First-principles data

| Formula | Space group | System | Method | Remark | Result | experimental value |
|---|---|---|---|---|---|---|
| AlAs5GaIn2Sb | Cm | - | DFT-r2SCAN | - | heat of formation -0.3 eV atom⁻¹ | - |
| Hf2Nb2Al3 | P6/mmm | - | BLYP | - | cell volume per atom 19 Å³/atom | - |
| Al4CoPt3 | R3 | at 6 GPa | DFT-r2SCAN | - | lattice parameter a 6.755 Å; c-axis length 8.213 Å; density ρ 11.54 g/cm^3; avg. NN distance rNN 2.468 Å; minimum first-shell distance around Pt 2.483 Å; longest Pt bond length in the first coordination shell 2.964 Å | - |
| Te4TiZr | P2/m | - | DFT (LDA) | - | wavenumber of the lowest-lying optical phonon at the Brillouin zone centre (negative if imaginary) 83.76 cm-1 | - |
| InP | P42/mnm | - | PET-OMAD-S (machine-learned potential) | - | cell volume per atom 27 Å³/atom | InP (F-43m): volume = 25.41 Å³/atom (diffraction) |
| TaNbVN3 | P3 | - | DFT-HSE06 | doubtful: it includes the strain energy of another functional's geometry | heat of formation -1.2 eV atom⁻¹ | - |
| Rb3RhH6 | Fm-3m | - | DFT-HSE06 | - | theoretical direct gap Eg,dir 4.592 eV | - |
| TiIrRuAl6 | P4mm | - | DFT-PBEsol | - | heat of formation -0.4 eV atom⁻¹ | - |
| BrClH4O2Zn | Cm | - | DFT-PBEsol | - | ε∞ (isotropic average) 3.155; mean long-wavelength refractive index 1.776 | - |
| AsDy2O2 | I4/mmm | - | mBEEF | - | electronic density of states near the Fermi level (within about 0.2 eV) 0.567 states/eV per atom; spin polarisation of the electronic states near the Fermi level -73.37 %; largest on-site spin moment 4.630 μ_B | - |
| Nb6PtAl | Pm-3 | - | AM05 | - | cell volume per atom 17 Å³/atom | - |
| LuMg2Sr | P4/mmm | - | DFT-r2SCAN | - | cell volume per atom 31 Å³/atom | - |
| AsGa3InPSb2 | Pmm2 | - | M06-SX | - | theoretical band gap 0.6 eV | - |
| Ba4CaO5 | I4/m | - | SevenNet-l3i5 (machine-learned potential) | - | Hill shear modulus 37.25 GPa; E_Hill 94.73 GPa; elastic tensor component C11 119.0 GPa; elastic tensor component C12 45.75 GPa; elastic tensor component C13 43.59 GPa; elastic tensor component C33 117.5 GPa | - |
| Cd3Be2S4Se | R3m | - | DFT-PBEsol | - | B0 65 GPa | - |
| N3NbTa2 | Amm2 | - | SevenNet-0 (machine-learned potential) | - | wavenumber of the lowest-lying optical phonon at the Brillouin zone centre (negative if imaginary) 99.31 cm-1 | - |
| Al5As4Sb | Imm2 | on the lattice of Ga5As4Sb | DFT-PBEsol | - | theoretical direct gap Eg,dir 0.804 eV | - |
| GeNd2Ru2Si | P4mm | at 4 GPa | PBEsol+SOC | - | electronic density of states near the Fermi level (within about 0.2 eV) 2.483 states/eV per atom; largest on-site spin moment 3.075 μ_B; largest single-atom μ_orb (magnitude) 2.759 μ_B | - |
| CsKH2S2 | Pm | +2% biaxial strain in the (100) plane | DFT-PBEsol | - | wavenumber of the lowest-lying optical phonon at the Brillouin zone centre (negative if imaginary) 39.20 cm-1; ε∞ (isotropic average) 2.962; mean long-wavelength refractive index 1.721 | - |
| F6MgPb | R-3 | - | DFT-PBEsol | - | static dielectric constant κ 6 | - |
| RbIO3 | R3m | - | DFT-HSE06 | - | theoretical band gap 4.2 eV | optical gap = 4.0 eV (at an unstated temperature) |
| Ca2AsI | R-3m | on the lattice of Ca2PI | HSEsol | - | theoretical direct gap Eg,dir 2.323 eV | - |
| Fe2Ga3 | P-3m1 | - | PET-OMat-S (machine-learned potential) | - | Hill shear modulus 43.80 GPa; E_Hill 114.9 GPa; elastic tensor component C11 153.6 GPa; elastic tensor component C12 87.55 GPa; elastic tensor component C13 45.15 GPa; elastic tensor component C33 261.7 GPa | - |
| Al2IrNb | P4/mmm | - | DFT-PBEsol | - | heat of formation -0.6 eV atom⁻¹ | - |
| NbW3 | Fm-3m | - | WC | - | electronic density of states near the Fermi level (within about 0.2 eV) 0.413 states/eV per atom; mean carrier speed at the Fermi energy 8.021 10⁵ m/s | - |
| CoSi2Zr2 | C2/m | -2% uniaxial strain along [100] | DFT-PBEsol | - | cell volume per atom 15 Å³/atom | - |
| Ag2F6GaLi | Fm-3m | - | DFT-HSE06 | - | theoretical direct gap Eg,dir 4.666 eV | - |
| nickel germanide | P4/nmm | -4.5% biaxial strain in the (110) plane, other dimensions held | PET-MAD-S 1.6 (machine-learned potential) | - | wavenumber of the lowest-lying optical phonon at the Brillouin zone centre (negative if imaginary) 112.7 cm-1 | - |
| Ti3Pd2 | I4/mmm | - | DFT-HSE06 | - | electronic density of states near the Fermi level (within about 0.2 eV) 0.759 states/eV per atom | - |
| AgCuIn2Ni | Cm | - | DFT-r2SCAN | - | electronic density of states near the Fermi level (within about 0.4 eV) 0.419 states/eV per atom | - |
| HfRu2Si2 | I4/mmm | - | DFT-HSE06 | - | electronic density of states near the Fermi level (within about 0.2 eV) 0.230 states/eV per atom | - |
| BeS4Zn3 | P-43m | +0.8% uniaxial strain along [001] | N12 | - | theoretical band gap 3.1 eV | - |